Computed values

Task: estimate the LDA result for an isolated sheet of Sn₂SiTe₄Se₂.
Answer: density of states within about 0.2 eV of the Fermi level 0.386 states/eV per atom

Q: What does PBE give for a sheet of WSSe (+1.6% biaxial strain in its plane)?
A: The mean electron mass is 0.31 m_e.

Q: What does PBEsol give for an isolated sheet of iron monotelluride (remark: doubtful)?
A: The work function is 4.35 eV.

Task: estimate the LDA result for La2CuAl in P4/mmm (remark: doubtful: it includes the strain energy of another functional's geometry).
Answer: energy of formation -0.17 eV/atom

Q: What does PBEsol give for NaCl-type gadolinium mononitride?
A: The net moment is 3.50 μB/atom.
When it is measured, the saturation moment per atom is 3.3 μB (0 K).

Q: What does PBE give for AlBNP in No. 156 (-2% isotropic strain within the (0001) plane)?
A: The energy relative to the unstrained cell is 13.09 meV/atom and the mean in-plane stress, positive in tension is -9.234 GPa.

Q: What does GFN1-xTB (tight binding) give for bismuth triselenide in No. 62?
A: The volume is 25.2 Å³/atom.
As measured, it has a volume of 28.11 Å³/atom (diffraction).

Task: estimate the PBE+D3+SOC result for CdZnSe2 in P3m1 (at 6 GPa).
Answer: hole mass (harmonic mean over directions) 0.256 m_e

Task: estimate the PBEsol result for zinc-blende GaP in F-43m (-2% biaxial strain in the (110) plane) (remark: without LO-TO splitting).
Answer: top optical phonon 374 cm-1
When unstrained GaP (F-43m) is measured, the highest zone-centre phonon is 364.2 cm⁻¹ (far-infrared ellipsometry).

Q: What does PBE give for Cs₄BiNbBr₁₂ in No. 166?
A: The energy of formation is -1.41 eV/atom.

Task: estimate the PBE result for H4NF in P63mc (remark: without LO-TO splitting).
Answer: top optical phonon 3084 cm-1
Experimentally, it has a highest zone-centre phonon of 2876 cm⁻¹ (powder, Raman spectroscopy).

Q: What does PBEsol+D3(BJ) give for InGaSe2 in R3m?
A: The mean electron mass is 0.06 m_e.